Simulation summary

Formula & Symmetry & System & Method & Remark & Result & experiment \\
\hline
NbInPb2O6 & R3 & - & DD-r2SCANH with spin-orbit coupling & - & Eg^dir − Eg (DD-r2SCANH) 0.00 eV & - \\
YC4 & Pbam & - & DFT-PBE & - & net spin moment 0.00 μB/atom & - \\
Fe2Mn5Cd2S10 & C2 & - & r2SCAN+rVV10 & - & crystal density 3.74 g/cm3; E_coh per atom 4.04 eV per atom & - \\
MgBaTe2 & I-42d & - & HSEsol & - & average volume per atom 36.0 A^3/atom & - \\
V2Ag6F9 & P3 & - & r2SCAN+rVV10 & - & formation enthalpy -1.98 eV per atom & - \\
Be2CaN2 & P4/mbm & - & DFT-r2SCAN & - & net spin moment 0.00 μB/atom & - \\
SrBiCuOSe2 & P21/m & - & r2SCAN+rVV10 & - & formation enthalpy -1.33 eV per atom & - \\
BiLaO2Se & I4mm & - & HSE06+D3 & - & computed E_gap 2.51 eV & - \\
Mo4O11 & Pc & - & r2SCAN+U & the magnetic order is undecided & largest atomic magnetic moment 1.32 Bohr magnetons & - \\
La2Co3I & P-3m1 & double counting: fixed, kelvin: 600 & PBEsol+DMFT at 600 K with a fixed double counting, paramagnetic & - & DMFT-calculated electronic gap of the paramagnet 0.0 eV; m*/m_band (DMFT) 1.9; DMFT Sommerfeld coefficient Cel/T per formula unit 54.8 mJ/(mol K²); DMFT long-time local moment along one axis in the paramagnetic state, maximum over sites 1.0 Bohr magnetons; largest DMFT instantaneous local moment m_inst along the spin quantisation axis 1.65 Bohr magnetons & - \\
NaHSe & P3_112 & - & DFT-r2SCAN & - & crystal density 2.60 g/cm3; decomposition energy (negative if stable) 8 meV/atom; E_coh per atom 2.68 eV per atom & - \\
TaCuRb2Se4 & Fddd & - & r2SCAN+rVV10 & - & average volume per atom 30.3 A^3/atom & volume = 31.01 Å³/atom (diffraction) \\
ZrOS & R-3m & compare: structure & PBE against the same structure & - & PBE energy above the lower-lying structure in the trial's report 57 meV/atom & - \\
NiMn2N2 & I4/mmm & - & DFT-r2SCAN & - & largest atomic magnetic moment 3.19 Bohr magnetons; magnetization 0.00 T; magnitude of the spin polarisation P at the Fermi energy 0.0 %; energy gain of the FM state over the most stable alternative spin configuration -152 meV per magnetic atom & - \\
wolframite TaInO4 & - & - & r2SCAN, quasi-harmonic to first order & - & direction-averaged linear expansion coefficient αL(300 K) computed with the r2SCAN functional 4.0 ppm/K; average linear thermal expansion coefficient from 300 to 1000 K calculated with r2SCAN 5.2 ppm/K; thermodynamic Gruneisen parameter γth at T = 300 K from the r2SCAN meta-GGA 0.87; r2SCAN thermal pressure coefficient at 300 K 2.24 MPa/K & - \\
Li7N2Cl & Cm & - & r2SCANh & - & average volume per atom 12.5 A^3/atom & - \\
GdRbS2 & R-3m & - & DFT-PBE & - & net spin moment 0.00 μB/atom & - \\
Ta2MnO6 & Pbcn & - & r2SCAN+U & - & largest atomic magnetic moment 4.23 Bohr magnetons; magnetization 0.00 T; energy gain of the FM state over the most stable alternative spin configuration -2 meV per magnetic atom & - \\
Sr2SiC4N8 & I-4 & - & DFT-r2SCAN & - & crystal density 2.79 g/cm3; decomposition energy (negative if stable) 94 meV/atom; E_coh per atom 5.77 eV per atom & - \\
NaTa3BS4 & Pm & - & DFT-r2SCAN & - & average volume per atom 18.4 A^3/atom & - \\
AlScMnO4 & R3m & - & r2SCAN+U, by a search for non-collinear orders & - & net moment μ_net with unconstrained spin directions 0.00 μB per formula unit & - \\
HfNiS2 & Pnma & - & DFT-r2SCAN & - & formation enthalpy -1.31 eV per atom & - \\
AgTlOF2 & Pnma & - & DFT-HSE06 & - & computed E_gap 0.93 eV & - \\
CrMnCuO4 & Imma & - & DFT-r2SCAN & - & formation enthalpy -1.87 eV per atom & - \\
NHCl4 & P-1 & - & r2SCAN+D4 & - & crystal density 2.12 g/cm3 & - \\
Os4YLaB4 & F222 & - & DFT-r2SCAN & - & average volume per atom 15.0 A^3/atom & - \\
LiLaPtAs2 & P4/nmm & - & DFT-r2SCAN & - & decomposition energy (negative if stable) 92 meV/atom & - \\
Pd2PtS6 & P21/c & no spin & r2SCAN+rVV10 & - & formation enthalpy -0.35 eV per atom & - \\
ordered W0.5Mo0.5 & Fd-3m & - & DFT-r2SCAN & - & formation enthalpy 0.00 eV per atom & - \\
brownmillerite Cr2Ca2O5 & - & - & DFT-r2SCAN & - & average volume per atom 12.2 A^3/atom & - \\
Nb4O9I2 & Imm2 & - & DFT-HSE06 & - & computed minimum direct energy gap 1.91 eV & - \\
Cu2Se & P4_32_12 & - & DFT-HSE06 & - & net spin moment 0.00 μB/atom & - \\